formula  symmetry  system  theory  remark  result  observed
Nb$_{2}$VCN$_{2}$  I4mm  -  DFT (PBEsol)  -  density of states within about 0.2 eV of the Fermi level 0.709 states/eV per atom; largest spin moment on one atom 0.000 μB  -
FeCo$_{3}$  P4/mmm  -  r2SCAN meta-GGA  -  volume 11.1 Å³/atom  -
ordered Ge$_{0.125}$Si$_{0.875}$C  Pm  -  PET-OMAD-S+D3(BJ) (machine-learned potential)  -  lowest optical phonon at the zone centre (negative if imaginary) 154.3 cm⁻¹  -
Ba$_{2}$PbSnO$_{6}$  P4/mmm  -  DFT (PBEsol)  doubtful  density of states within about 0.2 eV of the Fermi level 0.055 states/eV per atom  -
AgCu2Sb  P3m1  -  PW91  -  volume 17.5 Å³/atom  -
AlGa$_{3}$P$_{3}$As  Cm  -  r2SCAN meta-GGA  -  lattice constant a 12.92 Å; lattice constant b 3.896 Å; lattice constant c 6.750 Å; density 4.009 g/cm³; mean distance to the nearest neighbour 2.371 Å; β of the conventional cell 100.0 °  -
TiPtIr$_{2}$Si$_{4}$  Pm  at 10 GPa  DFT-LDA  -  density of states within about 0.2 eV of the Fermi level 0.422 states/eV per atom  -
Sr$_{2}$HfMnO$_{6}$  I4/m  -  AM05  doubtful  mean electron mass 0.88 m_e  -
AuSbV$_{2}$O$_{7}$  C2  -1.5% biaxial strain in the (001) plane  DFT (PBEsol)  -  longest distance from Au to its first shell of neighbours 2.001 Å; strain normal to the (001) plane 0.835 %  -
gallium telluride  -  2D form, +1% biaxial strain in its plane  DFT-LDA  -  ionization energy 5.42 eV  -
paraelectric lithium niobate  R-3c  -  DFT (PBE)  -  volume 10.9 Å³/atom  volume 10.29 Å³/atom (diffraction)
zinc selenide  P6$_{3}$/mmc  -  AM05  doubtful  density of states within about 0.2 eV of the Fermi level 0.054 states/eV per atom  -
Pb$_{3}$HfNb$_{2}$O$_{9}$  Cmmm  +1.2% biaxial strain in the (001) plane  DFT (PBE)  doubtful  energy relative to the unstrained cell 4.246 meV/atom  -
Li$_{2}$NbTaO$_{6}$  R3  -  SevenNet-0 (machine-learned potential)  -  energy of formation -2.60 eV/atom  -
Fe5Co3Pt2  P4/mmm  -  r2SCAN meta-GGA  -  net moment 2.16 μB/atom  -
beta-tin germanium  -  -  DFT (PBE)  -  volume 19.3 Å³/atom  Ge (Fd-3m): volume 22.64 Å³/atom (298 K, diffraction)
cubic BaTiO3  Pm-3m  +1% biaxial strain in the (001) plane  PET-OMAD-S (machine-learned potential)  -  volume 12.7 Å³/atom  unstrained BaTiO3 (Pm-3m): volume 12.89 Å³/atom (diffraction)
Ca2WMoO8  C2  -3.6% uniaxial strain along [010], other dimensions held  DFT (PBE)  doubtful  mean electron mass 5.09 m_e  -
VAlO$_{3}$  R-3  -  revPBE  doubtful: the average over energy may be far from the value at the Fermi level itself, and can even change the other way  density of states within about 0.2 eV of the Fermi level 0.500 states/eV per atom  -
Ga$_{3}$Al$_{2}$InN$_{3}$P$_{3}$  P31m  +1.5% biaxial strain in the (11-20) plane  DFT (PBEsol)  -  energy relative to the unstrained cell 3.961 meV/atom; mean in-plane stress, positive in tension 2.847 GPa  -
mercuric chloride  -  2D form  DFT-LDA  -  ionization energy 7.57 eV  -
L12 yttrium trialuminide  Pm-3m  -  r2SCAN meta-GGA  -  Poisson's ratio (Hill average) 0.170; longitudinal speed of sound in a polycrystal 6.848 km/s; transverse speed of sound in a polycrystal 4.317 km/s; elastic Debye temperature 529.4 K  -
Hf$_{2}$Nb$_{2}$CrN$_{5}$  R3m  -3% biaxial strain in the (0001) plane  SevenNet-0 (machine-learned potential)  -  volume 10.9 Å³/atom  -
LuCoGa$_{5}$  P4/mmm  -1% uniaxial strain along [001]  r2SCAN meta-GGA  -  volume 16.3 Å³/atom  -